Within r2SCAN, Cu12Bi11GdCaSr11S36 [Pm, no. 6] is found to have a formation energy of -1.12 eV per atom.
NbZrBaRbO6 [R-3m, no. 166] was studied in r2SCAN, where its static permittivity that screens a point charge equals 158.2.
the Mg2BaN2 (10-10) surface [P-3m1, no. 164] was studied in r2SCAN+rVV10, where its surface energy equals 0.96 J/m².
Within HISS, Tl2GeO3 [P2_12_12_1, no. 19] is found to have a calculated band gap by HISS of 2.64 eV and a calculated excess of the least direct gap over the band gap by HISS of 0.01 eV.
Within r2SCAN, Sc2Ti5Al13 [P4/mmm] (remark: the magnetic order is undecided) is found to have a largest atomic moment of 0.96 μB, a magnetisation of 0.00 T, a size of the spin polarisation at Fermi level of 0.00 % and a lead of parallel spins over the best other order of -3 meV per magnetic atom.
Within G₀W₀@r2SCAN, DyLiOF2 [Cmcm, no. 63] (remark: 4f levels left out) is found to have a least direct gap by G0W0 from r2SCAN of 7.94 eV and an excess of the least direct gap over the band gap by G0W0 from r2SCAN of 0.12 eV.
Within r2SCAN, Lu2BaS4 [Pnma, no. 62] is found to have a calculated band gap of 2.03 eV.
Within r2SCAN+U, Ca7BeMn8Te8O48 [P1] is found to have a Young's modulus of 153 GPa.
Within r2SCAN, InPtZr [P-62c, no. 190] is found to have a bulk modulus of 152 GPa.
AlTaLu2C2 [P6_3/mmc, no. 194] was studied in r2SCAN, where its mean surface energy of the equilibrium shape equals 1.50 J/m², its flatness of the equilibrium shape equals 1, its elongation of the equilibrium shape equals 1.08, its sphericity of the equilibrium shape equals 0.90 and its formation energy of a 5 nm particle equals -0.411 eV per atom.
LaPO4 (lanthanum phosphate) [P2_1/c, no. 14] was studied in r2SCAN, where its formation energy equals -3.30 eV per atom. When LaPO4 (P21/c) is measured, the formation enthalpy is -1994 kJ/mol (powder, 298 K, oxide melt solution calorimetry).
SmIrIn [P63mc] was studied in r2SCAN, where its shear modulus equals 20 GPa and its Young's modulus equals 55 GPa.
the SnZnRu2 (11-20) surface [P6_3/mmc, no. 194] was studied in RPBE, where its adsorption energy of H by RPBE equals -0.50 eV, its adsorption energy of OH by RPBE equals -0.10 eV and its adsorption energy of H less that of OH by RPBE equals -0.40 eV.
Within r2SCAN+rVV10, Pd15GdSbSe31 [P1, no. 1] is found to have a bulk modulus of 44 GPa.
Within r2SCAN+rVV10, Ac2TeS2 [P-3m1] is found to have a volume of 33.1 Å³ per atom.
the SbC2N2F5 (011) surface [Cmcm, no. 63] was studied in r2SCAN+rVV10, where its surface energy equals 0.16 J/m².